KAg2PTe4 (I-42m) by SevenNet-l3i5 (machine-learned potential) (remark: without LO-TO splitting) => ω<sub>max</sub>(Γ) 294 cm-1
MoRu2Si (P4/mmm) by LDA => second-order elastic constant C<sub>13</sub> 241.3 GPa, second-order elastic constant C<sub>33</sub> 441.3 GPa, second-order elastic constant C<sub>44</sub> 166.8 GPa, ν<sub>H</sub> 0.289, longitudinal acoustic velocity (polycrystalline average) 7.050 km s⁻¹, shear sound speed (polycrystalline) 3.838 km s⁻¹
α-GeTe (R3m), +1% biaxial strain in the (0001) plane by PBEsol (remark: without LO-TO splitting) => ω<sub>max</sub>(Γ) 115 cm-1 [measured: unstrained GeTe (rhombohedral ferroelectric, R3m): highest zone-centre phonon 127 cm⁻¹ (Raman scattering)]
AlN (aluminium nitride) (R3m, #160), uniaxial strain ∥ [0001]: -0.8% by rSCAN => volume 10.3 Å³/atom [measured: unstrained AlN (P63mc): volume 10.43 Å³/atom (diffraction)]
Au3NbTe4 (P-43m), -1% biaxial strain in the (110) plane by PBEsol => lowest optical phonon frequency at Γ (imaginary shown as negative) 36.81 cm-1
L21 AlCo<sub>2</sub>Ta, -0.75% biaxial strain parallel to (001) by r2SCAN => lowest optical phonon frequency at Γ (imaginary shown as negative) 204.7 cm-1
CdPb<sub>2</sub>S<sub>3</sub> (Immm, #71) by HISS => calculated E<sub>g</sub>^dir 2.003 eV
AlGaPtRu (F-43m, #216) by HSE06 => near-Fermi-level density of states (DOS, window half-width ≈ 0.2 eV) 0.240 states/eV per atom, average v<sub>F</sub> 5.395 10⁵ m/s, shear modulus (VRH average) 89.49 GPa, VRH Young's modulus 236.8 GPa, second-order elastic constant C<sub>11</sub> 316.7 GPa, second-order elastic constant C<sub>12</sub> 176.2 GPa
Cu<sub>2</sub>V (P6/mmm, #191) by SevenNet-0 (machine-learned potential) => lowest optical phonon frequency at Γ (imaginary shown as negative) 37.89 cm-1
Ca<sub>2</sub>GeO<sub>4</sub> (dicalcium germanate) (Fddd, #70) by HISS => calculated band gap E<sub>g</sub> 6.35 eV
AlBiO<sub>2</sub>S (P4mm, #99) by RPA@r2SCAN => heat of formation -1.90 eV atom⁻¹
Sr4TeSe3 (R-3m), on the lattice of Ba4TeSe3 by r2SCAN => lowest optical phonon frequency at Γ (imaginary shown as negative) 39.53 cm-1, mean electronic dielectric constant ε<sub>∞</sub> 4.616, zero-frequency electronic refractive index (directional average) 2.148, birefringence Δn (n<sub>e</sub> − n<sub>o</sub>) -0.003
SnSiSSe3 (P3m1), on the lattice of SnGeSSe3 by r2SCAN+D3(BJ) (remark: without LO-TO splitting) => ω<sub>max</sub>(Γ) 432 cm-1
SrCdIn (Imm2) by HSE12s => calculated band gap E<sub>g</sub> 0.00 eV
CuNiBaSi (P6<sub>3</sub>mc, #186) by revTPSS (remark: doubtful: it includes the strain energy of another functional's geometry) => heat of formation -0.32 eV atom⁻¹
ordered CaGe<sub>0.5</sub>Si<sub>0.5</sub>N<sub>2</sub> (I-4, #82) by TASK => calculated band gap E<sub>g</sub> 5.28 eV